Formula	Symmetry	Case	Theory	Result	observed
KInBr2	Cmcm	-	r2SCAN with independent particles and HSE06's gap	polarization anisotropy of the absorption onset 0.55 eV; high-frequency dielectric constant ε∞ in the independent-particle approximation 4.76; maximum theoretical power conversion efficiency (PCE) of a solar absorber layer 500 nm thick 19.5 %; α at λ = 589 nm 5.29 per μm	-
Zn₃Ga₂Te₄	Pmm2	-	r2SCAN+rVV10 with independent particles and HSE06's gap	polarization anisotropy of the absorption onset 0.95 eV; high-frequency dielectric constant ε∞ in the independent-particle approximation 9.53; maximum theoretical power conversion efficiency (PCE) of a solar absorber layer 500 nm thick 14.5 %; α at λ = 589 nm 6.05 per μm	-
Rb2Te2	Pbam	-	r2SCAN+rVV10 with independent particles and HSE06's gap	polarization anisotropy of the absorption onset 1.09 eV; high-frequency dielectric constant ε∞ in the independent-particle approximation 5.66; maximum theoretical power conversion efficiency (PCE) of a solar absorber layer 500 nm thick 13.5 %; α at λ = 589 nm 0.19 per μm	-
Cs₂LiTaO₄	Pca2₁	gap: HSE06, wavelength: 470, thickness: 500	r2SCAN with independent particles and HSE06's gap	polarization anisotropy of the absorption onset 0.02 eV; α at λ = 470 nm 0.00 per μm; maximum theoretical power conversion efficiency (PCE) of a solar absorber layer 500 nm thick 0.0 %; high-frequency dielectric constant ε∞ in the independent-particle approximation 3.13; Vd 45.2	-
CuHgTeI	Pmma	-	r2SCAN with independent particles and HSE06's gap	polarization anisotropy of the absorption onset 0.20 eV; high-frequency dielectric constant ε∞ in the independent-particle approximation 7.51; maximum theoretical power conversion efficiency (PCE) of a solar absorber layer 30 nm thick 8.7 %; α at λ = 589 nm 0.47 per μm	-
Li₅Al₃B₂Te₁₀	I-4	gap: own, wavelength: 532, thickness: 500	r2SCAN with independent particles and B3LYP's gap	polarization anisotropy of the absorption onset 0.00 eV; α at λ = 532 nm 0.00 per μm; maximum theoretical power conversion efficiency (PCE) of a solar absorber layer 500 nm thick 0.8 %; high-frequency dielectric constant ε∞ in the independent-particle approximation 5.74; Vd 13.2	-
Ga8Ge2As8H9Cl8F	P3m1	-	r2SCAN with independent particles and HSE06's gap	polarization anisotropy of the absorption onset 2.92 eV; high-frequency dielectric constant ε∞ in the independent-particle approximation 5.45; maximum theoretical power conversion efficiency (PCE) of a solar absorber layer 500 nm thick 26.8 %; α at λ = 589 nm 1.57 per μm	-
Zn5O8H8Br6	P-1	-	r2SCAN+rVV10 with independent particles and HSE06's gap	polarization anisotropy of the absorption onset 2.47 eV; high-frequency dielectric constant ε∞ in the independent-particle approximation 4.95; maximum theoretical power conversion efficiency (PCE) of a solar absorber layer 500 nm thick 12.7 %; α at λ = 589 nm 0.00 per μm	-
orthorhombic LaTiO3	Pnma	-	r2SCAN+U with independent particles and r2SCAN+U's gap	polarization anisotropy of the absorption onset 0.26 eV; high-frequency dielectric constant ε∞ in the independent-particle approximation 6.12; α at λ = 589 nm 4.41 per μm; maximum theoretical power conversion efficiency (PCE) of a solar absorber layer 30 nm thick 9.5 %	-
LiInF₂	I4/mcm	gap: HSE06, wavelength: 589, thickness: 500	r2SCAN+rVV10 with independent particles and HSE06's gap	polarization anisotropy of the absorption onset 1.72 eV; maximum theoretical power conversion efficiency (PCE) of a solar absorber layer 500 nm thick 33.0 %; high-frequency dielectric constant ε∞ in the independent-particle approximation 5.86	-
GeS (germanium(II) sulfide)	Cmcm	gap: HSE06, wavelength: 589, thickness: 500	r2SCAN+D4 with independent particles and HSE06's gap	polarization anisotropy of the absorption onset 1.72 eV; α at λ = 589 nm 13.73 per μm; maximum theoretical power conversion efficiency (PCE) of a solar absorber layer 500 nm thick 20.4 %; high-frequency dielectric constant ε∞ in the independent-particle approximation 9.15	GeS (Pnma): electronic permittivity = 14.8 (along c)
CrVO4	Cc	-	r2SCAN+U with independent particles and r2SCAN+U's gap	polarization anisotropy of the absorption onset 0.09 eV; high-frequency dielectric constant ε∞ in the independent-particle approximation 9.11; α at λ = 589 nm 23.32 per μm; maximum theoretical power conversion efficiency (PCE) of a solar absorber layer 50 nm thick 16.3 %	-
FeGaRh₂O₆	R3	-	r2SCAN+U with independent particles and r2SCAN+U's gap	polarization anisotropy of the absorption onset 0.00 eV; high-frequency dielectric constant ε∞ in the independent-particle approximation 8.84; α at λ = 589 nm 17.32 per μm; maximum theoretical power conversion efficiency (PCE) of a solar absorber layer 50 nm thick 22.5 %	-
LiCu₄B₉C₁₂N₉I₅	P1	gap: HSE06, wavelength: 589, thickness: 500	r2SCAN+rVV10 with independent particles and HSE06's gap	polarization anisotropy of the absorption onset 2.22 eV; α at λ = 589 nm 4.64 per μm; maximum theoretical power conversion efficiency (PCE) of a solar absorber layer 500 nm thick 30.4 %; high-frequency dielectric constant ε∞ in the independent-particle approximation 6.43	-
Ti2O3	Immm	gap: own, wavelength: 390, thickness: 30	r2SCAN+U with independent particles and r2SCAN+U's gap	polarization anisotropy of the absorption onset 0.10 eV; α at λ = 390 nm 6.40 per μm; maximum theoretical power conversion efficiency (PCE) of a solar absorber layer 30 nm thick 1.6 %; high-frequency dielectric constant ε∞ in the independent-particle approximation 5.36	Ti2O3 (R-3c): electronic permittivity = 31.2 (in the basal plane, IR reflectance oscillator fit)
YZr₂Pt₂AuSb₄	Cc	-	r2SCAN with independent particles and HSE06's gap	polarization anisotropy of the absorption onset 0.01 eV; high-frequency dielectric constant ε∞ in the independent-particle approximation 24.01; maximum theoretical power conversion efficiency (PCE) of a solar absorber layer 30 nm thick 16.8 %; α at λ = 589 nm 60.91 per μm	-
Ca₂IrNbO₆	P2₁/c	-	r2SCAN with independent particles and HSE06's gap	polarization anisotropy of the absorption onset 0.02 eV; high-frequency dielectric constant ε∞ in the independent-particle approximation 5.82; maximum theoretical power conversion efficiency (PCE) of a solar absorber layer 30 nm thick 2.9 %; α at λ = 589 nm 0.00 per μm	-
Ra₂LuTaO₆	Fm-3m	gap: own, wavelength: 266, thickness: 500	r2SCAN with independent particles and PBE0's gap	polarization anisotropy of the absorption onset 0.00 eV; α at λ = 266 nm 0.00 per μm; maximum theoretical power conversion efficiency (PCE) of a solar absorber layer 500 nm thick 0.0 %; high-frequency dielectric constant ε∞ in the independent-particle approximation 3.96; Vd 48.6	-
(As₂)(S₆)₂(As₄O₆)₂	R-3m	gap: HSE06, wavelength: 589, thickness: 500	r2SCAN with independent particles and HSE06's gap	polarization anisotropy of the absorption onset 0.01 eV; α at λ = 589 nm 0.00 per μm; maximum theoretical power conversion efficiency (PCE) of a solar absorber layer 500 nm thick 1.7 %; high-frequency dielectric constant ε∞ in the independent-particle approximation 4.40; Vd 14.5	-
γ-InSe	R3m	-	r2SCAN+rVV10 with independent particles and HSE06's gap	polarization anisotropy of the absorption onset 1.20 eV; high-frequency dielectric constant ε∞ in the independent-particle approximation 7.59; maximum theoretical power conversion efficiency (PCE) of a solar absorber layer 500 nm thick 27.6 %; α at λ = 589 nm 2.60 per μm	electronic permittivity = 7 (layered, along c, reflectivity)
GdAu₃O₆	I4₁/a	gap: HSE06, wavelength: 589, thickness: 500	r2SCAN with independent particles and HSE06's gap	polarization anisotropy of the absorption onset 0.01 eV; α at λ = 589 nm 0.00 per μm; maximum theoretical power conversion efficiency (PCE) of a solar absorber layer 500 nm thick 2.3 %; high-frequency dielectric constant ε∞ in the independent-particle approximation 5.86; Vd 15.3	-
MgGa(CN₂)₂(OH)	P1	gap: HSE06, wavelength: 589, thickness: 500	r2SCAN with independent particles and HSE06's gap	polarization anisotropy of the absorption onset 0.48 eV; α at λ = 589 nm 0.00 per μm; maximum theoretical power conversion efficiency (PCE) of a solar absorber layer 500 nm thick 0.0 %; high-frequency dielectric constant ε∞ in the independent-particle approximation 3.59; Vd 32.8	-
PtSnSe	P213	gap: HSE06, wavelength: 589, thickness: 500	r2SCAN+rVV10 with independent particles and HSE06's gap	polarization anisotropy of the absorption onset 0.00 eV; α at λ = 589 nm 49.66 per μm; maximum theoretical power conversion efficiency (PCE) of a solar absorber layer 500 nm thick 20.3 %; high-frequency dielectric constant ε∞ in the independent-particle approximation 19.97	-
YZr₃Ni₅Sb₅	P1	-	r2SCAN with independent particles and HSE06's gap	polarization anisotropy of the absorption onset 0.16 eV; high-frequency dielectric constant ε∞ in the independent-particle approximation 16.56; maximum theoretical power conversion efficiency (PCE) of a solar absorber layer 30 nm thick 8.2 %; α at λ = 589 nm 36.53 per μm	-